Computed values

CuLa₃O₂S₃ (#62), with r2SCAN cell and atomic positions by r2SCAN0 → calculated energy gap 2.7 eV
double perovskite barium nickel tungstate by BLYP → a 8.242 Å; vs measured: a = 8.066 Å (diffraction)
tetragonal europium orthovanadate (#141) by PBE+U → a 7.338 Å, lattice parameter c 6.423 Å; vs measured: a = 7.21, c = 6.36 Å (powder XRD)
pyrophanite (MnTiO3) (R-3) by r2SCAN+U (remark: without LO-TO splitting) → highest-frequency Γ mode without LO–TO splitting 676 1/cm; vs measured: highest zone-centre phonon = 684 cm⁻¹ (ilmenite, ceramic, 300 K, Raman spectroscopy)
lithium nickel phosphate (LiNiPO₄) (#62) by BLYP (remark: in its own antiferromagnetic order) → total magnetic moment per atom 0.0 Bohr magnetons per atom
A15 vanadium-gallium by optB86b-vdW → formation energy per atom -0.2 eV/atom
Ba3Sr2Ti5O15 (C2/m) by SCAN → average volume per atom 12 Å³/atom
Li₂SO₄·H₂O (#4) by HSE06 → a 5.499 Å, lattice constant b 4.867 Å, lattice parameter c 8.201 Å, ∠(a, c) 107.35 degrees; vs measured: a = 5.455, b = 4.869, c = 8.176 Å (diffraction, on the paper's own axes)
KGaSnSe4 (I222) by vdW-DF2 → average volume per atom 34 Å³/atom
Pb5S2I6 (C2/m), on the r2SCAN+rVV10 structure by CAM-B3LYP → calculated smallest valence-to-conduction band separation at the same k-point 4.97 eV; vs measured: optical gap = 2.0 eV (approximate value, reflection spectra)
MnPt (P4/mmm) by PBE → formation energy per atom -0.5 eV/atom
vacancy-ordered layered perovskite cesium bismuth bromide, structure relaxed with r2SCAN+rVV10 by HISS → calculated smallest valence-to-conduction band separation at the same k-point 3.41 eV; vs measured: optical gap = 2.6 eV (trigonal layered perovskite derivative, powder, UV-vis diffuse reflectance)